Computed values

Nb4FeIr3 (I4/mmm) by GGA-PBEsol -> formation energy -0.4 eV per atom
Sr2Ga2Bi (Cmmm), with the lattice vectors of Sr2Sn2Bi by r²SCAN -> near-Fermi-level density of states (DOS, window half-width ≈ 0.2 eV) 0.570 states/eV per atom
Sr3MnBi2O9 (P-3m1) by r²SCAN -> density 6.915 g/cm3, mean NN distance 2.181 Å, cell parameter a 5.823 Å, unit-cell edge length c 7.196 Å, mean bond length between the Sr site and its 12 nearest neighbours 2.922 Å
platinum monoboride (R-3m) by LDA -> formation energy -0.2 eV per atom
RuCo2NiAl2 (P3m1) by PET-OMat-S (machine-learned potential) -> second-order elastic constant C44 69.93 GPa, Poisson's ratio from the Hill-averaged bulk and shear moduli 0.305, longitudinal acoustic velocity (polycrystalline average) 6.190 km s⁻¹, aggregate shear-wave velocity VS 3.278 km s⁻¹, Debye temperature from elastic wave velocities 475.6 K
HfPdNi2Si4 (Pm), +2.4% uniaxial deformation along [001] by r²SCAN (remark: doubtful: this method may have relaxed the cell to another structure than the given one) -> near-Fermi-level density of states (DOS, window half-width ≈ 0.2 eV) 0.359 states/eV per atom, strain energy per atom 2.318 meV per atom, uniaxial stress σ (positive in tension) 2.522 GPa
Pb2TiO4 (I4/mmm), pressure: 12 GPa by GGA-PBEsol -> cell volume per atom 13 Å³ per atom
Sr3Mg3In2Ga (P-62m) by r²SCAN -> formation energy -0.4 eV per atom
K2SiAs2 (Ibam) by PBEsol+D3 -> electron band mass 0.77 m0
Gd3NbO7 (C2221), at 15 GPa by GGA-PBEsol -> highest spin moment of any atom 6.769 Bohr magnetons
Nb2Cu5Al (Pmmm) by r²SCAN -> formation energy 0.2 eV per atom
Rb2LaBiS4 (P2/m) by PBEsol+D3 -> theoretical smallest valence-to-conduction band gap at the same k-point 2.070 eV
SrCa7Ni4 (P1), +4.5% (100) biaxial strain by MACE-MPA-0 (machine-learned potential) -> cell volume per atom 32 Å³ per atom
SrPt2SnGe (P4/nmm) by HSE -> near-Fermi-level density of states (DOS, window half-width ≈ 0.2 eV) 0.370 states/eV per atom
YS2 (P21/c) by GGA-PBEsol -> lowest zone-center optical phonon frequency (negative if imaginary) 90.54 cm-1
NdGeSi (Cmcm) by HISS -> near-Fermi-level density of states (DOS, window half-width ≈ 0.2 eV) 0.340 states/eV per atom, DOS spin polarization near EF -9.01 %, highest spin moment of any atom 3.029 Bohr magnetons
Fe3Pt2Pd3 (P-4m2), with the lattice vectors of Fe3Pt2Ni3 by WC -> net spin moment 1.2 μB per atom
GaIn4As2Sb3 (I-4m2), +1% uniaxial deformation along [100] by r²SCAN -> strain energy per atom 0.604 meV per atom, uniaxial stress σ (positive in tension) 0.646 GPa
K2Mg2SbBi (P21/m) by MACE-MPA-0 (machine-learned potential) -> cell volume per atom 34 Å³ per atom
Al4NP2Sb (P3m1) by PET-OMat-S (machine-learned potential) -> formation energy -0.4 eV per atom
Nb8Sn3AuC4 (Imm2), pressure: 3 GPa by r²SCAN -> cell volume per atom 15 Å³ per atom
Hf6ZnAl5 (Cmmm) by PET-OMat-S (machine-learned potential) (remark: without LO-TO splitting) -> top zone-centre optical mode 300 cm-1
sodium bismuth tungstate (C2/m) by sX-LDA -> theoretical smallest valence-to-conduction band gap at the same k-point 3.946 eV; vs lab value: NaBiW2O8 (alloy, I41/a): band gap = 3.47 eV (optical absorption)
ZrTa2SnSe8 (P2/m), +1% uniaxial deformation along [010] by r²SCAN+rVV10 -> strain energy per atom 0.783 meV per atom, uniaxial stress σ (positive in tension) 0.978 GPa